crystal; space group; system; expt.; functional; result
strontium cerium oxide SrCe2O4; P63/mmc; -; -; r2SCAN; net moment 0.00 μB/atom
TiSi2N4; P-3m1; (0001) surface plane; -; r²SCAN+rVV10; surface energy 0.23 J/m2
YPtAsO6; P-31c; -; -; r2SCAN; "shear modulus 81 GPa; Young's modulus 211 GPa"
iron cobalt silicide FeCoSi2; P21; (102) surface plane; -; r2SCAN; surface energy 2.26 J/m2
tantalum tungsten chromium carbide Ta5WCrC5; Cmmm; -; -; r2SCAN; "density 14.17 g/cm³; energy above competing phases 26 meV/atom; cohesive energy 7.99 eV/atom; states at Fermi level 0.35 per eV per atom"
Zr-W-Re compound Zr4W3Re5; R-3m; (01-18) surface plane; -; r2SCAN; surface energy 3.00 J/m2
scandium cobalt germanide ScCoGe; Pnma; -; -; r2SCAN; net moment 0.00 μB/atom
Mn13V2O30; R-3; -; -; r²SCAN+U+rVV10; calculated least direct gap 0.78 eV
Pd17Se15; Pm-3m; -; volume = 18.64 Å³/atom (diffraction); r2SCAN; volume 19.1 Å³/atom
Ti3C; R-3m; no spin; -; r2SCAN; volume 14.3 Å³/atom
CaMoO4; I41/amd; -; -; r²SCAN+U, scaled to measurement; energy of Mn²⁺'s emission from r2SCAN+U 2.15 eV
FeTiTe; F-43m; -; -; DD-r²SCANH with spin-orbit coupling; calculated band gap 1.61 eV
NiPbBi2; Pnma; -; -; PBEsol; "shear modulus 17 GPa; Young's modulus 45 GPa"
Ta-Fe-Ir-Al compound TaFeIr2Al2; P-3m1; (01-11) surface plane; -; r2SCAN; surface energy 2.18 J/m2
strontium niobium oxide SrNbO3; I4/mcm; double counting: following, kelvin: 600; -; r²SCAN+DMFT at 600 K, paramagnetic; "paramagnet's gap by DMFT 0.0 eV; mass enhancement by DMFT 1.24"
MgAs2O6; P-31m; (10-12) surface plane; -; HSE06, as a correction to r²SCAN+rVV10; "ionisation energy by HSE06 9.27 eV; electron affinity by HSE06 at the most stable face 3.93 eV"
CdSnO3 (cadmium metastannate); R3c; -; CdSnO3 (perovskite type, Pnma): density = 7.615 g/cm³ (X-ray cell volume); r2SCAN; "density 7.48 g/cm³; energy above competing phases 17 meV/atom; cohesive energy 4.20 eV/atom"
CoNiSi4; P4/mmm; -; -; r2SCAN; bulk modulus 189 GPa
LiNd3CuHf(SO4)4(TeO3)4; P1; -; -; HSE06; energy of formation -1.93 eV/atom
Cs15NaPd8I16Cl32; C2; (10-1) surface plane; -; r2SCAN; surface energy 0.13 J/m2
Ba3CoO5; P4/ncc; (101) surface; -; r²SCAN+rVV10; surface energy 0.91 J/m2
Mg2ZnBeTe4; I-4; -; -; r²SCAN+rVV10; net moment 0.00 μB/atom
Ba2PdH4; P21/m; -; -; r²SCAN+rVV10; bulk modulus 31 GPa
LaZrO2N; Pnma; -; -; r2SCAN; "density 6.51 g/cm³; energy above competing phases 19 meV/atom; cohesive energy 7.06 eV/atom"